First-principles data

Ti2IrNiSi2 (P21/m), -1.5% uniaxial strain along [001] / DFT-PBE / volume 13.9 Å³/atom
cubic La2O3, +1.6% biaxial strain in the (111) plane / DFT-PBEsol / volume 18.2 Å³/atom [measured: unstrained La2O3 (Ia-3): volume = 18.62 Å³/atom (diffraction)]